Computed values

compound	space group	system	functional	result	measured
NbS₂Te₂W	P-6m2	-	rev-vdW-DF2	a-axis lattice constant 3.415 Å; cell length c 13.03 Å	-
GaAl5PAs5	P3m1	-	PBE	a-axis lattice constant 3.743 Å; cell length c 18.23 Å	-
NbSSe	-	sheet, under +1% of biaxial strain in its plane	PBE	a-axis lattice constant 3.445 Å; geometric thickness (center to center of the outermost atoms) 3.207 Å	-
Ga₂InN₃	P3m1	-	LDA	a-axis lattice constant 3.260 Å; cell length c 16.09 Å	-
NbP₂Ta	P-6m2	vanadium-for-Ta substitution, substituted fraction x = 1/9	PBE	a-axis lattice constant 3.313 Å; cell length c 6.665 Å; average bond length at the dopant site (6 nearest neighbors) 2.487 Å; relative change in mean atomic volume -0.746 %	-
Cd₂SeTe₂Zn	P3m1	-	PBEsol	a-axis lattice constant 4.377 Å; cell length c 21.57 Å; calculated density 5.794 g/cm^3; average distance from each atom to its closest neighbor 2.639 Å; average distance between Zn and its 4 nearest neighbours 2.603 Å	-
O₅TaV	Pnma	-	r2SCAN	a-axis lattice constant 11.91 Å; unit-cell parameter b 5.560 Å; cell length c 6.985 Å	a = 11.86, b = 5.516, c = 6.928 Å (diffraction, on the paper's own axes)
O₄SiSn	Cmmm	-	LDA	a-axis lattice constant 6.218 Å; unit-cell parameter b 6.372 Å; cell length c 2.931 Å; calculated density 6.027 g/cm^3; average distance from each atom to its closest neighbor 1.822 Å; average distance between Si and its 6 nearest neighbours 1.815 Å	-